First-principles data

[GGA-PBEsol] BaSr2Ti3O9 (space group P-3m1), +2.4% uniaxial strain along [11-20] (remark: doubtful: the result may have an error that comes from the set-up or the analysis): hole mass (harmonic mean over directions) = 1.178 m_e
[r2SCAN+rVV10] Sb4SSe3Te2 (space group R3m): hole mass (harmonic mean over directions) = 1.540 m_e
[r²SCAN] trigonal TiSeO (space group P31) (remark: doubtful): hole mass (harmonic mean over directions) = 1.516 m_e
[TASK] CO2-III (space group Cmce), at 4 GPa: hole mass (harmonic mean over directions) = 2.479 m_e
[rVV10] C4H6O2Se2 (space group P-1), on the lattice of C4H6O2S2: hole mass (harmonic mean over directions) = 2.171 m_e
[r²SCAN] orthorhombic InY3S6 (space group Cmc21), uniaxial strain ∥ [100]: -2.25%: hole mass (harmonic mean over directions) = 0.626 m_e, energy relative to the unstrained cell = 4.702 meV/atom, uniaxial stress, positive in tension = -2.801 GPa
[WC] monoclinic YLaSi2O7 (space group C2/c), C2-ordered, unlike-pair fraction 33% (remark: doubtful): hole mass (harmonic mean over directions) = 2.173 m_e
[r²SCAN] β-caesium lead bromide, (001) plane strained biaxially by +1.2%: hole mass (harmonic mean over directions) = 0.238 m_e, energy relative to the unstrained cell = 1.127 meV/atom, mean in-plane stress, positive in tension = 0.403 GPa; vs observed: unstrained CsPbBr3 (Pnma): hole mass = 0.26 m_e (angle-resolved photoelectron spectroscopy)